DFT results

zinc-blende CdSe [F-43m], Te substituting for Se, 1 in 16
functional: MACE-MPA-0 (machine-learned potential)
energy of substitution: 0.38 eV

Mo₃IrO₈ [P2/m, no. 10]
functional: MS2
calculated band gap: 0.00 eV

SiS2 [P42/nmc], sheet, 2 layers
functional: PBE+D3(BJ)
ionization energy: 5.52 eV

alpha-AlH₃, ε_biaxial = -1.6%, strain plane (0001)
functional: DFT (PBE)
calculated width of the largest electronic gap close to E_F: 2.308 eV
calculated highest occupied to lowest unoccupied eigenvalue gap: 2.308 eV
measured: unstrained AlH3 (R-3c): optical gap = 3.72 eV (powder, UV-vis diffuse reflectance absorption edge)

AgCu [C2/m]
functional: vdW-DF-C09
remark: doubtful: it includes the strain energy of another functional's geometry
enthalpy of formation: 0.11 eV/atom

Ti₂RuCu [P4/mmm, no. 123], (110) face, 8.6 Å slab
functional: rev-vdW-DF2
near-Fermi-level density of states (DOS, window half-width ≈ 0.2 eV): 0.963 states/eV per atom

CrVO4-type PVO4 [Cmcm]
functional: LDA+U
remark: not the ground state
net magnetic moment μ: 0.33 μB/atom

PtSn₃P₂ [P1, no. 1]
functional: DFT (r2SCAN)
near-Fermi-level density of states (DOS, window half-width ≈ 0.4 eV): 0.129 states/eV per atom

InAlS₃ [R3c, no. 161]
functional: DFT (PBE)
remark: doubtful: it includes the strain energy of another functional's geometry
enthalpy of formation: -0.75 eV/atom

KNaI2 [R-3m]
functional: DFT (LDA)
enthalpy of formation: -1.79 eV/atom

In₂AlGaPAs₃ [Pmm2, no. 25]
functional: DFT (PBEsol)
density ρ: 4.899 g cm⁻³
average distance from each atom to its closest neighbor: 2.471 angstrom
lattice parameter a: 4.107 angstrom
b-axis lattice constant: 8.244 angstrom
length of lattice vector c: 5.828 angstrom
average nearest-neighbor distance around Ga (CN = 4): 2.441 angstrom

Hf₂ZrSe₆ [C2/m, no. 12], neutral antisite zirconium on the hafnium sublattice, 27-atom supercell, elemental reference states
functional: PBE+D3(BJ)
E_f: -0.05 eV

cubic BaTiO3 [Pm-3m]
functional: DFT (PBEsol)
volume: 12.5 Å³/atom
measured: volume = 13.61 Å³/atom (diffraction)

hexagonal close-packed Rh, (0001) face, 8.8 Å slab
functional: DFT (LDA)
near-Fermi-level density of states (DOS, window half-width ≈ 0.2 eV): 2.078 states/eV per atom

InGa₂AlO₆ [Cm, no. 8]
functional: r2SCAN+D4
calculated width of the largest electronic gap close to E_F: 2.495 eV
calculated highest occupied to lowest unoccupied eigenvalue gap: 2.495 eV

WSSe [R3m, no. 160], ultrathin sheet, 1-layer slab
functional: MACE-MPA-0+D3(BJ) (machine-learned potential)
enthalpy of formation: -0.66 eV/atom

InGaP₂ [Pmn2₁, no. 31]
functional: PBE0@PBE
calculated band gap: 2.51 eV
measured: Ga0.5In0.5P (alloy, F-43m): band gap = 1.9 eV (298 K, direct, random alloy (disordered Ga/In))

LaHg [P4/mmm, no. 123], aluminum at the mercury position, +3% biaxial strain in the (001) plane, 1/16 doping
functional: DFT (PBEsol)
lattice parameter a: 3.957 angstrom
length of lattice vector c: 3.657 angstrom
mean distance between the dopant and its 14 nearest neighbours: 3.535 angstrom
volumetric strain based on volume per atom: -0.277 %

Pd₂SiGe [Pmc2₁, no. 26], (010) face, 6.2 Å slab
functional: DFT (PBE)
remark: doubtful: it includes the strain energy of another functional's geometry
surface energy γ: 1.39 J/m²

Al₂NP [R3m, no. 160], (112̄0) face, 5.2 Å slab
functional: DFT (PBEsol)
surface energy γ: 0.88 J/m²

SnGe₁₃Si₂ [P3m1, no. 156], bismuth at the germanium position (site 8 of 13), substitution level 1/39
functional: PET-OMat-S (machine-learned potential)
energy of substitution: 1.13 eV

ZrTa₂C₃ [P3̄m1, no. 164]
functional: DFT (PBEsol)
lattice parameter a: 3.186 angstrom
length of lattice vector c: 7.819 angstrom
density ρ: 11.81 g cm⁻³
average distance from each atom to its closest neighbor: 2.238 angstrom
separation of the closest pair of atoms: 2.222 angstrom

rock-salt MgS [Fm3̄m, no. 225], (001) face, 7.8 Å slab
functional: DFT (PBEsol)
remark: doubtful: it includes the strain energy of another functional's geometry
surface energy γ: 0.53 J/m²

quartz (SiO₂) [P3₁21, no. 152], (0001) face, 9.2 Å slab
functional: SevenNet-0 (machine-learned potential)
surface energy γ: 2.21 J/m²
measured: SiO2 (quartz, P3121): mean surface energy = 0.78 J/m² (powder)

Ti₃NbAl₂C₂ [P3m1, no. 156], (112̄0) face, 4.6 Å slab
functional: DFT (PBE)
WF: 3.74 eV

PdSeS [P21/c], N substituting for S, 1 in 8
functional: DFT (r2SCAN)
total spin magnetic moment of the cell: 1 μB
largest local magnetic moment (spin contribution): 0.344 μB

calcite-type InBO3 [R-3c], neutral In vacancy, 40-atom cell, from the pure elements
functional: DFT (PBE)
E_f: 8.96 eV

ScGeSbTe₄ [R3m, no. 160]
functional: rev-vdW-DF2
volume: 30.0 Å³/atom

CoTe [P6₃/mmc, no. 194], (101̄0) face, 6.7 Å slab
functional: DFT (PBE)
remark: doubtful: it includes the strain energy of another functional's geometry
surface energy γ: 0.84 J/m²

Na3HF2 [C2/m]
functional: DFT (LDA)
volume: 11.6 Å³/atom

C11b WSi₂, (001) face, 3.9 Å slab
functional: DFT (PBE)
remark: doubtful: it includes the strain energy of another functional's geometry
surface energy γ: 2.39 J/m²

TiTaO₄ [Pmma, no. 51]
functional: DFT (PBEsol)
density ρ: 4.595 g cm⁻³
average distance from each atom to its closest neighbor: 1.879 angstrom
lattice parameter a: 3.921 angstrom
b-axis lattice constant: 6.380 angstrom
length of lattice vector c: 8.459 angstrom
average nearest-neighbor distance around Ta (CN = 5): 1.957 angstrom